Relaxed structures from a DFT study of O on Te's site in GeTe (R3m)

They can include metastable forms and reference structures, such as a clean host or a free molecule. Learned potentials proposed many of the starting structures, and made any amorphous part.

A periodic cell (Ge25OTe24, charge -4), relaxed in r2SCAN+rVV10 with forces of up to 0.27 eV/Å left:
50
Lattice="0 0 -10.8076 10.4285 6.0209 -3.6025 0 -12.0418 -3.6025" pbc="T T T"
Te 8.345 -7.153 -16.638
Te 10.403 -3.583 -16.6
Ge 6.145 -8.471 -14.497
Ge 10.342 -1.078 -14.426
Ge 9.96 -5.282 -13.409
Te 4.12 -9.574 -12.982
Te 2.066 -5.964 -12.964
Te 4.186 -2.34 -12.972
Te 6.284 -5.955 -12.88
Te 8.292 -2.245 -12.922
Te 6.234 1.32 -12.95
Ge 4.394 -7.082 -11.081
Ge 2.053 -3.624 -10.961
Ge 8.234 -0.089 -10.977
Ge 4.122 0.092 -11.009
Ge 6.266 -3.703 -10.889
Ge 10.398 4.203 -10.439
Te 8.327 -4.792 -9.392
Te 0.011 -4.678 -9.366
Te 10.396 -1.166 -9.384
Te 2.077 -1.093 -9.389
Te 6.197 -1.135 -9.393
Te 6.209 -8.407 -9.32
Te 2.052 -8.297 -9.294
Te 4.153 -4.762 -9.349
Te 8.216 2.401 -9.28
O 10.05 5.075 -8.733
Ge 0.148 -9.689 -7.732
Ge 6.362 -6.039 -7.477
Ge 8.533 4.701 -7.503
Ge 4.179 -9.539 -7.373
Ge 2.055 -6.079 -7.361
Ge 10.42 -6.01 -7.372
Ge 8.347 -2.479 -7.382
Ge 10.376 1.112 -7.394
Ge 6.282 1.207 -7.414
Ge 1.905 0.971 -7.263
Ge 4.162 -2.439 -7.198
Te 2.064 -10.75 -5.783
Te 4.178 -7.143 -5.756
Te 6.266 -3.569 -5.752
Te 8.321 0.008 -5.799
Te 2.096 -3.499 -5.651
Te 4.074 0.056 -5.712
Ge 1.99 -8.466 -3.806
Ge 8.35 2.547 -3.774
Ge 4.123 -4.831 -3.709
Ge 2.16 -1.234 -3.714
Ge 6.246 -1.198 -3.745
Te 0.018 -2.418 -2.096

A periodic cell (Ge25OTe24, charge -3, atomic moments summing to 0.5 μB), relaxed in r2SCAN+rVV10 with forces of up to 0.22 eV/Å left:
50
Lattice="0 0 -10.8076 10.4285 6.0209 -3.6025 0 -12.0418 -3.6025" pbc="T T T"
Te 8.327 -7.126 -16.6
Te 10.4 -3.581 -16.613
Ge 6.183 -8.449 -14.508
Ge 10.355 -1.101 -14.408
Ge 10.247 -5.195 -13.242
Te 4.13 -9.57 -12.998
Te 2.064 -5.97 -12.97
Te 4.165 -2.337 -12.995
Te 6.233 1.321 -12.959
Te 6.277 -5.941 -12.91
Te 8.286 -2.273 -12.937
Ge 4.35 -7.104 -11.034
Ge 2.069 -3.662 -10.978
Ge 8.256 -0.088 -10.999
Ge 4.114 0.055 -10.957
Ge 6.264 -3.684 -10.918
Ge 10.351 3.998 -10.43
Te 4.153 -4.764 -9.368
Te 8.33 -4.771 -9.425
Te 0.01 -4.689 -9.369
Te 2.057 -1.118 -9.411
Te 6.203 -1.132 -9.396
Te 10.407 -1.108 -9.365
Te 6.241 -8.379 -9.345
Te 2.042 -8.323 -9.341
Te 8.241 2.412 -9.324
O 10.081 5.082 -8.859
Ge 0.012 -9.669 -7.495
Ge 8.513 4.731 -7.517
Ge 4.16 -9.549 -7.369
Ge 2.051 -6.076 -7.378
Ge 6.284 -6.071 -7.402
Ge 10.4 -6 -7.364
Ge 8.319 -2.439 -7.375
Ge 2 1.065 -7.431
Ge 10.4 1.142 -7.377
Ge 6.223 1.189 -7.33
Ge 4.172 -2.424 -7.228
Te 2.061 -10.751 -5.787
Te 4.178 -7.146 -5.781
Te 6.266 -3.552 -5.767
Te 8.312 0.03 -5.789
Te 4.094 0.068 -5.772
Te 2.089 -3.528 -5.675
Ge 1.992 -8.497 -3.804
Ge 6.259 -1.202 -3.772
Ge 4.149 -4.844 -3.654
Ge 2.094 -1.28 -3.698
Ge 8.315 2.528 -3.704
Te 0.01 -2.391 -2.137

A periodic cell (Ge25OTe24, charge -3, atomic moments summing to 0.6 μB), relaxed in r2SCAN+rVV10 with forces of up to 0.20 eV/Å left:
50
Lattice="0 0 -10.8076 10.4285 6.0209 -3.6025 0 -12.0418 -3.6025" pbc="T T T"
Ge 10.425 -1.211 -14.418
Ge 8.71 -5 -13.959
Te 0.094 -9.733 -12.975
Te 2.156 -6.115 -12.957
Te 8.425 4.737 -12.959
Te 6.332 -6.107 -12.851
Te 4.262 -2.493 -12.943
Te 8.401 -2.337 -12.855
Te 6.339 1.177 -12.934
O 9.712 -5.337 -12.313
Ge 10.229 -3.815 -11.059
Ge 4.076 -0.087 -10.997
Ge 4.129 -7.306 -10.922
Ge 2.069 -3.707 -10.935
Ge 6.179 -3.691 -10.921
Ge 6.239 3.529 -10.864
Ge 8.326 -0.055 -10.797
Te 4.195 -4.88 -9.355
Te 2.124 -1.265 -9.385
Te 4.237 2.333 -9.36
Te 2.111 -8.576 -9.35
Te 8.332 -4.876 -9.272
Te 0.091 -4.848 -9.333
Te 6.313 -1.249 -9.322
Te 8.456 2.39 -9.262
Ge 2.004 1.036 -7.41
Ge 10.393 1.116 -7.367
Ge 6.457 1.21 -7.447
Ge 2.054 -6.125 -7.27
Ge 6.343 -6.144 -7.257
Ge 8.33 -2.467 -7.324
Ge 4.245 -2.562 -7.168
Ge 8.267 4.75 -7.249
Ge 0.52 -0.552 -5.961
Te 4.26 -7.34 -5.699
Te 0.065 -7.243 -5.695
Te 2.225 -3.722 -5.674
Te 6.395 -3.679 -5.699
Te 4.282 -0.087 -5.734
Te 8.416 -0.069 -5.75
Te 6.312 3.547 -5.709
Ge 1.989 -1.3 -3.867
Ge 4.105 -4.903 -3.751
Ge 6.176 -1.239 -3.754
Ge 2.099 -8.554 -3.744
Ge 4.146 2.256 -3.687
Ge 8.332 2.397 -3.72
Ge 10.422 5.922 -3.738
Te 0.068 -2.482 -2.159
Te 2.129 1.107 -2.166

A periodic cell (Ge25OTe24, charge -3, atomic moments summing to 0.5 μB), relaxed in r2SCAN+rVV10 with forces of up to 0.26 eV/Å left:
50
Lattice="0 0 -10.8076 10.4285 6.0209 -3.6025 0 -12.0418 -3.6025" pbc="T T T"
Ge 8.382 -5.015 -14.484
Ge 10.404 -1.208 -14.484
Te 0.016 -9.668 -13.027
Te 2.086 -6.068 -13.002
Te 6.282 -6.064 -13.022
Te 4.161 -2.455 -12.968
Te 8.349 -2.495 -12.99
Te 6.255 1.164 -12.98
Te 8.325 4.803 -13.022
Ge 6.184 -3.626 -11.013
Ge 4.086 -0.057 -10.967
Ge 4.131 -7.311 -10.883
Ge 2.075 -3.688 -10.897
Ge 8.279 -0.011 -10.873
Ge 6.221 3.528 -10.87
Ge 10.381 -3.606 -10.838
Ge 10.421 5.659 -10.098
Te 2.085 -8.53 -9.421
Te 0.005 -4.859 -9.382
Te 4.151 -4.86 -9.403
Te 8.339 -4.811 -9.367
Te 2.071 -1.238 -9.407
Te 6.237 -1.238 -9.42
Te 4.161 2.37 -9.382
Te 8.371 2.384 -9.344
O 10.427 5.648 -8.199
Ge 6.36 1.282 -7.414
Ge 8.657 4.91 -7.41
Ge 6.281 -6.083 -7.311
Ge 2.096 -6.002 -7.307
Ge 8.314 -2.451 -7.311
Ge 2.018 1.019 -7.322
Ge 10.356 1.184 -7.283
Ge 4.121 -2.478 -7.227
Te 0.006 -7.253 -5.791
Te 4.201 -7.265 -5.78
Te 2.059 -3.633 -5.802
Te 6.261 -3.625 -5.779
Te 4.134 -0.043 -5.794
Te 8.325 -0.034 -5.774
Te 10.4 3.516 -5.68
Te 6.268 3.584 -5.749
Ge 4.084 -4.832 -3.788
Ge 1.729 -1.106 -3.843
Ge 4.229 2.371 -3.793
Ge 2.074 -8.482 -3.731
Ge 6.186 -1.3 -3.659
Ge 8.289 2.374 -3.743
Ge 10.415 6.004 -3.744
Te 2.089 1.198 -2.168

A periodic cell (Ge25OTe24, charge -4), relaxed in r2SCAN+rVV10 with forces of up to 0.20 eV/Å left:
50
Lattice="0 0 -10.8076 10.4285 6.0209 -3.6025 0 -12.0418 -3.6025" pbc="T T T"
Ge 9.079 -4.721 -14.537
Te 0.033 -9.636 -12.967
Te 2.109 -6.032 -12.966
Te 8.396 4.836 -12.97
Te 4.171 -2.38 -12.94
Te 8.425 -2.381 -12.933
Te 6.309 1.204 -12.903
Te 6.229 -6.075 -12.828
Ge 4.361 -7.116 -11.041
Ge 4.157 -0.01 -10.998
Ge 6.192 -3.668 -10.908
Ge 2.08 -3.537 -10.92
Ge 8.28 -0.134 -10.9
Ge 6.114 3.493 -10.837
Ge 0.034 -7.137 -10.748
Ge 0.55 -11.631 -9.397
Te 2.118 -1.201 -9.403
Te 8.328 -4.859 -9.311
Te 0.042 -4.751 -9.294
Te 4.177 -4.796 -9.343
Te 6.238 -1.22 -9.34
Te 10.409 -1.236 -9.32
Te 4.102 2.369 -9.322
Te 2.104 -8.417 -9.189
Te 8.212 2.261 -9.227
O 9.643 5.025 -8.952
Ge 0.174 -9.709 -7.624
Ge 6.501 -5.989 -7.492
Ge 8.419 4.672 -7.501
Ge 6.402 1.204 -7.379
Ge 1.99 -6.162 -7.331
Ge 8.338 -2.525 -7.308
Ge 10.398 1.134 -7.31
Ge 4.204 -2.448 -7.146
Ge 0.026 -1.89 -6.886
Te 2.106 -10.818 -5.702
Te 4.193 -7.207 -5.665
Te 6.311 -3.644 -5.691
Te 2.106 -3.539 -5.652
Te 8.377 -0.03 -5.714
Te 10.404 3.582 -5.699
Te 4.242 0.014 -5.611
Te 6.187 3.562 -5.642
Ge 2.161 -0.897 -4.064
Ge 2.281 -8.345 -3.906
Ge 6.159 -1.169 -3.77
Ge 8.473 2.517 -3.838
Ge 4.269 2.441 -3.697
Ge 4.117 -4.79 -3.637
Ge 0.04 -0.038 -0.157

A periodic cell (Ge25OTe24, charge -1, atomic moments summing to 0.6 μB), relaxed in r2SCAN+rVV10:
50
Lattice="0 0 -10.8076 10.4285 6.0209 -3.6025 0 -12.0418 -3.6025" pbc="T T T"
Ge 8.163 -4.844 -14.517
Ge 10.4 -1.186 -14.496
Te 0.042 -9.68 -13.032
Te 2.08 -6.08 -12.999
Te 6.291 -6.075 -13.011
Te 4.137 -2.454 -12.977
Te 8.335 -2.475 -12.986
Te 6.265 1.135 -12.96
Te 8.335 4.768 -13.002
Ge 6.18 -3.626 -10.972
Ge 2.052 -3.7 -10.886
Ge 4.087 -0.078 -10.936
Ge 6.283 3.534 -10.861
Ge 4.135 -7.3 -10.85
Ge 10.388 -3.605 -10.794
Ge 8.262 -0.017 -10.844
Ge 10.399 5.846 -10.244
Te 2.1 -8.528 -9.417
Te 0.002 -4.874 -9.368
Te 4.145 -4.869 -9.392
Te 8.346 -4.846 -9.364
Te 2.071 -1.273 -9.372
Te 6.244 -1.268 -9.384
Te 4.175 2.337 -9.369
Te 8.373 2.36 -9.353
O 10.397 5.607 -8.413
Ge 2.191 1.146 -7.399
Ge 6.349 1.267 -7.396
Ge 8.616 4.899 -7.446
Ge 6.286 -6.109 -7.301
Ge 2.111 -6.021 -7.288
Ge 8.353 -2.442 -7.314
Ge 10.358 1.177 -7.252
Ge 4.076 -2.477 -7.231
Te 0.018 -7.27 -5.759
Te 4.21 -7.309 -5.764
Te 2.105 -3.675 -5.752
Te 6.293 -3.67 -5.769
Te 4.139 -0.059 -5.819
Te 8.336 -0.054 -5.759
Te 6.29 3.575 -5.759
Te 10.401 3.536 -5.722
Ge 1.718 -1.109 -3.869
Ge 4.05 -4.8 -3.768
Ge 4.216 2.389 -3.765
Ge 2.07 -8.463 -3.745
Ge 8.284 2.357 -3.724
Ge 10.418 6.006 -3.736
Ge 6.17 -1.273 -3.646
Te 2.091 1.175 -2.161

A periodic cell (Ge25OTe24, charge -1, atomic moments summing to 0.6 μB), relaxed in r2SCAN+rVV10 with forces of up to 0.16 eV/Å left:
50
Lattice="0 0 -10.8076 10.4285 6.0209 -3.6025 0 -12.0418 -3.6025" pbc="T T T"
Te 8.296 -7.211 -16.609
Te 10.337 -3.618 -16.549
Ge 6.139 -8.429 -14.435
Ge 10.339 -1.239 -14.417
Ge 9.56 -6.397 -13.203
Te 4.102 -9.609 -12.958
Te 2.033 -5.986 -13.001
Te 4.131 -2.356 -12.997
Te 8.319 -2.406 -12.965
Te 10.388 1.234 -13.001
Te 6.216 1.251 -12.952
Te 6.19 -5.993 -12.925
Ge 4.249 -7.118 -11.021
Ge 8.257 -0.133 -11.019
Ge 10.274 3.538 -11.011
Ge 8.328 -7.125 -10.884
Ge 2.046 -3.574 -10.874
Ge 6.233 -3.65 -10.881
Ge 4.114 0.031 -10.903
Ge 1.936 -10.861 -10.668
O 0.702 -11.532 -9.418
Te 6.211 -8.381 -9.391
Te 4.134 -4.765 -9.366
Te 8.305 -4.779 -9.371
Te 2.015 -1.17 -9.363
Te 6.204 -1.187 -9.414
Te 10.403 -1.201 -9.419
Te 8.291 2.384 -9.431
Te 2.037 -8.353 -9.311
Ge 0.059 -9.527 -7.375
Ge 6.221 -5.98 -7.353
Ge 4.156 -9.591 -7.299
Ge 2.067 -6.032 -7.298
Ge 10.379 -6.005 -7.279
Ge 4.165 -2.406 -7.256
Ge 8.298 -2.403 -7.274
Ge 6.196 1.186 -7.295
Ge 10.377 1.267 -7.302
Te 2.072 -10.784 -5.773
Te 4.151 -7.177 -5.765
Te 6.234 -3.581 -5.773
Te 2.021 -3.544 -5.789
Te 8.309 0.016 -5.795
Te 10.406 3.66 -5.781
Te 4.186 0.047 -5.732
Ge 1.979 -8.463 -3.687
Ge 4.077 -4.838 -3.687
Ge 2.109 -1.194 -3.675
Ge 6.261 -1.188 -3.666
Ge 8.284 2.464 -3.704

A periodic cell (Ge50OTe49, charge -1, atomic moments summing to 0.6 μB), relaxed in r2SCAN+rVV10:
100
Lattice="10.4285 -6.0209 -7.205 0 12.0418 -7.205 10.4285 6.0209 7.205" pbc="T T T"
Ge 8.222 7.205 -10.885
Ge 12.653 7.196 -10.879
Ge 10.438 5.894 -10.157
Te 8.411 2.549 -9.35
Te 6.258 6.106 -9.376
Te 14.614 6.102 -9.372
Te 4.178 9.721 -9.359
Te 8.344 9.677 -9.4
Te 12.523 9.675 -9.396
Te 16.696 9.721 -9.355
Te 10.436 -1.103 -9.341
Te 12.461 2.548 -9.343
O 10.444 5.684 -8.332
Ge 8.667 4.928 -7.402
Ge 12.17 4.947 -7.428
Ge 6.396 1.342 -7.325
Ge 14.488 1.342 -7.316
Ge 10.439 1.228 -7.237
Ge 4.199 4.776 -7.158
Ge 16.677 4.77 -7.152
Ge 6.273 8.41 -7.204
Ge 14.601 8.406 -7.203
Ge 10.436 8.464 -7.157
Te 10.437 -3.531 -5.772
Te 8.35 0.1 -5.775
Te 12.524 0.1 -5.775
Te 2.096 10.932 -5.772
Te 6.261 10.919 -5.759
Te 10.435 10.887 -5.796
Te 14.612 10.92 -5.765
Te 18.775 10.929 -5.77
Te 6.316 3.728 -5.734
Te 10.435 3.684 -5.699
Te 14.567 3.721 -5.725
Te 4.173 7.307 -5.735
Te 8.348 7.309 -5.73
Te 12.517 7.311 -5.732
Te 16.695 7.308 -5.733
Ge 10.44 -1.234 -3.65
Ge 4.234 2.438 -3.689
Ge 8.325 2.387 -3.657
Ge 12.55 2.387 -3.656
Ge 16.629 2.443 -3.703
Ge 6.255 -1.189 -3.63
Ge 14.622 -1.19 -3.625
Ge 6.271 6.002 -3.612
Ge 10.436 5.998 -3.582
Ge 14.604 5.999 -3.616
Ge 2.087 6.093 -3.573
Ge 18.787 6.086 -3.574
Ge 4.135 9.565 -3.566
Ge 8.346 9.617 -3.607
Ge 12.53 9.617 -3.614
Ge 16.74 9.566 -3.572
Ge 6.285 13.233 -3.621
Ge 14.591 13.232 -3.624
Ge 10.438 13.28 -3.573
Te 6.256 1.281 -2.164
Te 10.436 1.282 -2.182
Te 14.613 1.283 -2.163
Te 16.7 4.899 -2.152
Te 10.436 8.488 -2.155
Te 10.439 15.76 -2.173
Te 2.117 1.296 -2.148
Te 18.758 1.294 -2.148
Te 4.167 4.901 -2.149
Te 8.337 4.882 -2.127
Te 12.534 4.881 -2.125
Te 6.263 8.504 -2.124
Te 14.606 8.504 -2.128
Te 8.346 12.125 -2.142
Te 12.524 12.123 -2.141
Ge 4.162 -0.016 -0.054
Ge 8.322 -0.034 -0.051
Ge 12.555 -0.034 -0.053
Ge 16.72 -0.012 -0.056
Ge 2.092 3.609 -0.043
Ge 6.265 3.638 0.011
Ge 10.438 3.586 -0.023
Ge 14.607 3.647 0.015
Ge 18.789 3.608 -0.046
Ge 8.338 7.215 0.021
Ge 12.538 7.217 0.023
Ge 10.436 10.867 0.012
Ge 8.356 14.423 -0.002
Ge 12.519 14.425 -0.003
Te 8.34 2.463 1.438
Te 12.53 2.467 1.435
Te 6.226 6.103 1.438
Te 14.647 6.107 1.439
Te 10.434 13.304 1.447
Te 4.138 2.472 1.476
Te 16.736 2.471 1.474
Te 10.437 6.083 1.476
Te 8.349 9.716 1.494
Te 12.522 9.719 1.489
Ge 8.332 4.841 3.566
Ge 12.55 4.841 3.561
Ge 10.436 8.413 3.616
Ge 10.435 6.021 7.157

A periodic cell (Ge50OTe49, charge -1, atomic moments summing to 0.6 μB), relaxed in r2SCAN+rVV10:
100
Lattice="10.4285 -6.0209 -7.205 0 12.0418 -7.205 10.4285 6.0209 7.205" pbc="T T T"
Ge 10.369 3.462 -10.833
Ge 12.428 7.135 -10.609
Ge 9.61 5.662 -9.566
Te 8.34 2.36 -9.373
Te 12.511 2.465 -9.367
O 11.187 6.536 -9.359
Te 16.715 9.639 -9.359
Te 10.459 -1.187 -9.328
Te 6.268 6.011 -9.267
Te 14.672 6.041 -9.291
Te 8.389 9.607 -9.327
Te 4.228 9.65 -9.324
Te 12.563 9.704 -9.305
Ge 4.337 4.825 -7.35
Ge 8.372 11.839 -7.344
Ge 6.325 1.107 -7.209
Ge 10.466 1.114 -7.214
Ge 12.576 4.785 -7.235
Ge 8.497 4.856 -7.151
Ge 6.29 8.319 -7.222
Ge 14.655 8.345 -7.193
Ge 2.135 8.369 -7.19
Ge 10.519 8.379 -7.211
Ge 0.035 11.962 -7.188
Ge 4.207 11.95 -7.2
Ge 12.576 11.96 -7.207
Ge 16.732 11.97 -7.195
Te 14.593 3.648 -5.752
Te 6.349 3.681 -5.799
Te 6.294 10.828 -5.764
Te 10.476 10.804 -5.807
Te 10.438 -3.648 -5.694
Te 8.388 0.001 -5.739
Te 12.534 0.014 -5.744
Te 10.5 3.643 -5.705
Te 4.205 7.246 -5.729
Te 16.724 7.248 -5.726
Te 8.389 7.267 -5.712
Te 12.581 7.257 -5.707
Te 18.815 10.831 -5.741
Te 2.112 10.85 -5.721
Te 14.655 10.865 -5.717
Ge 6.352 -1.298 -3.562
Ge 14.643 -1.282 -3.604
Ge 4.211 2.338 -3.626
Ge 8.412 2.338 -3.624
Ge 12.576 2.337 -3.596
Ge 16.753 2.312 -3.603
Ge 2.12 5.924 -3.615
Ge 6.313 5.943 -3.625
Ge 10.475 5.939 -3.604
Ge 14.628 5.919 -3.613
Ge 18.799 5.897 -3.61
Ge 4.205 9.574 -3.598
Ge 8.371 9.572 -3.56
Ge 12.543 9.552 -3.588
Ge 16.678 9.577 -3.571
Ge 14.661 13.132 -3.56
Ge 6.294 13.152 -3.605
Ge 10.475 13.188 -3.577
Ge 10.432 -1.285 -3.548
Te 10.475 15.671 -2.163
Te 2.136 1.233 -2.138
Te 6.3 1.242 -2.147
Te 10.473 1.245 -2.123
Te 14.656 1.233 -2.122
Te 18.82 1.209 -2.148
Te 4.199 4.835 -2.144
Te 8.383 4.835 -2.142
Te 12.553 4.837 -2.129
Te 16.72 4.816 -2.125
Te 6.284 8.444 -2.13
Te 10.459 8.439 -2.123
Te 14.617 8.438 -2.131
Te 8.375 12.043 -2.125
Te 12.54 12.05 -2.107
Ge 2.091 3.487 0.004
Ge 6.286 3.517 0.001
Ge 10.453 3.522 0.036
Ge 14.673 3.51 0.012
Ge 18.819 3.467 0
Ge 4.166 7.132 -0.019
Ge 8.364 7.144 0.01
Ge 12.557 7.183 0.04
Ge 6.285 10.778 -0.018
Ge 10.488 10.75 0.039
Ge 8.375 14.404 0.016
Te 4.199 2.424 1.476
Te 8.369 2.41 1.461
Te 12.556 2.434 1.489
Te 16.739 2.405 1.496
Te 6.257 6.048 1.458
Te 10.46 6.046 1.482
Te 14.658 6.057 1.467
Te 8.361 9.637 1.466
Te 12.556 9.667 1.495
Te 10.455 13.252 1.465
Ge 8.379 4.697 3.551
Ge 12.579 4.722 3.596
Ge 10.504 8.363 3.568

A periodic cell (Ge25OTe24, charge -3, atomic moments summing to 0.6 μB), relaxed in r2SCAN+rVV10 with forces of up to 0.10 eV/Å left:
50
Lattice="0 0 -10.8076 10.4285 6.0209 -3.6025 0 -12.0418 -3.6025" pbc="T T T"
Te 10.376 -3.61 -16.587
Te 8.317 -7.196 -16.54
Ge 6.124 -8.442 -14.527
Ge 10.284 -1.115 -14.476
Te 4.133 -9.642 -12.965
Te 2.082 -6.038 -12.971
Te 8.328 -2.385 -12.996
Te 6.319 -6.012 -12.895
Te 4.222 -2.455 -12.909
Te 6.222 1.231 -12.915
Te 10.419 1.233 -12.95
Ge 4.348 -7.069 -11.113
Ge 6.142 -3.607 -10.96
Ge 8.244 -0.091 -10.96
Ge 4.015 0.025 -10.969
Ge 1.874 -10.649 -10.87
Ge 8.294 -7.04 -10.949
Ge 1.96 -3.554 -10.918
Ge 10.313 3.691 -10.749
O 0.452 -11.005 -9.582
Te 4.164 -4.798 -9.397
Te 2.021 -1.18 -9.375
Te 6.217 -1.19 -9.362
Te 10.412 -1.226 -9.373
Te 6.188 -8.436 -9.271
Te 2.115 -8.289 -9.336
Te 8.291 -4.82 -9.294
Te 8.308 2.378 -9.337
Ge 10.363 5.377 -8.866
Ge 0.108 -9.803 -8.005
Ge 6.312 -5.979 -7.483
Ge 10.335 -5.987 -7.368
Ge 10.309 1.118 -7.421
Ge 4.136 -9.555 -7.344
Ge 4.141 -2.429 -7.272
Ge 8.222 -2.375 -7.301
Ge 6.091 1.183 -7.273
Ge 1.98 -6.017 -7.223
Te 2.028 -10.839 -5.779
Te 6.23 -3.578 -5.774
Te 8.308 0.001 -5.78
Te 4.17 -7.234 -5.716
Te 2.116 -3.635 -5.689
Te 4.076 0.01 -5.728
Te 10.375 3.578 -5.712
Ge 1.975 -8.453 -3.77
Ge 4.078 -4.85 -3.657
Ge 1.857 -1.187 -3.656
Ge 6.157 -1.24 -3.713
Ge 8.249 2.515 -3.637

A periodic cell (Ge50OTe49, charge -3, atomic moments summing to 0.5 μB), relaxed in r2SCAN+rVV10:
100
Lattice="10.4285 -6.0209 -7.205 0 12.0418 -7.205 10.4285 6.0209 7.205" pbc="T T T"
Ge 8.406 7.087 -10.857
Ge 12.475 7.081 -10.86
Ge 10.437 5.745 -10.051
Te 14.579 6.092 -9.352
Te 8.364 9.652 -9.359
Te 12.508 9.65 -9.355
Te 10.437 -1.101 -9.315
Te 8.409 2.534 -9.29
Te 12.468 2.53 -9.287
Te 6.298 6.095 -9.35
Te 4.187 9.707 -9.342
Te 16.686 9.704 -9.339
O 10.442 5.672 -8.156
Ge 8.71 4.939 -7.358
Ge 12.143 4.949 -7.376
Ge 6.404 1.336 -7.307
Ge 14.482 1.328 -7.301
Ge 8.327 11.986 -7.256
Ge 12.554 11.984 -7.256
Ge 10.44 1.204 -7.194
Ge 4.216 4.771 -7.155
Ge 16.66 4.767 -7.15
Ge 2.085 8.41 -7.19
Ge 6.275 8.396 -7.192
Ge 14.601 8.392 -7.19
Ge 10.44 8.464 -7.156
Te 10.438 -3.532 -5.76
Te 8.344 0.086 -5.75
Te 2.1 10.94 -5.761
Te 10.438 10.894 -5.782
Te 18.772 10.941 -5.758
Te 12.53 0.082 -5.748
Te 6.302 3.711 -5.692
Te 14.578 3.703 -5.687
Te 4.173 7.304 -5.725
Te 8.35 7.32 -5.703
Te 12.523 7.321 -5.702
Te 16.702 7.304 -5.722
Te 6.263 10.915 -5.746
Te 14.614 10.914 -5.746
Te 10.437 3.652 -5.623
Ge 4.248 2.43 -3.699
Ge 16.617 2.437 -3.713
Ge 10.441 -1.262 -3.603
Ge 6.279 -1.226 -3.61
Ge 14.598 -1.225 -3.606
Ge 8.325 2.382 -3.636
Ge 12.551 2.379 -3.633
Ge 6.282 5.991 -3.617
Ge 10.438 5.998 -3.581
Ge 14.596 5.993 -3.62
Ge 8.348 9.628 -3.584
Ge 12.528 9.629 -3.59
Ge 6.24 13.209 -3.608
Ge 14.641 13.205 -3.607
Ge 10.439 13.267 -3.571
Ge 2.097 6.094 -3.541
Ge 18.783 6.089 -3.542
Ge 4.123 9.573 -3.521
Ge 16.753 9.577 -3.52
Te 10.435 1.276 -2.158
Te 10.441 15.748 -2.16
Te 2.118 1.288 -2.136
Te 6.253 1.279 -2.14
Te 14.62 1.285 -2.141
Te 18.755 1.287 -2.138
Te 4.186 4.906 -2.133
Te 8.344 4.889 -2.124
Te 12.53 4.891 -2.127
Te 16.686 4.905 -2.137
Te 6.27 8.509 -2.106
Te 10.437 8.507 -2.128
Te 14.599 8.51 -2.11
Te 8.338 12.136 -2.119
Te 12.534 12.134 -2.12
Ge 4.167 -0.015 -0.047
Ge 16.714 -0.013 -0.047
Ge 2.114 3.582 -0.031
Ge 6.237 3.617 0
Ge 10.439 3.559 -0.012
Ge 14.64 3.618 0.004
Ge 18.768 3.58 -0.031
Ge 8.325 7.207 0.04
Ge 12.556 7.209 0.042
Ge 10.44 10.88 0.022
Ge 8.361 14.43 0.012
Te 8.342 2.461 1.44
Te 12.528 2.46 1.44
Te 4.167 2.478 1.471
Te 16.708 2.477 1.474
Te 6.228 6.105 1.467
Te 10.437 6.082 1.487
Te 14.646 6.106 1.47
Te 8.351 9.724 1.495
Te 12.524 9.724 1.495
Te 10.434 13.319 1.471
Ge 8.323 4.828 3.569
Ge 12.562 4.83 3.561
Ge 10.435 8.407 3.624
Ge 10.435 6.013 7.159
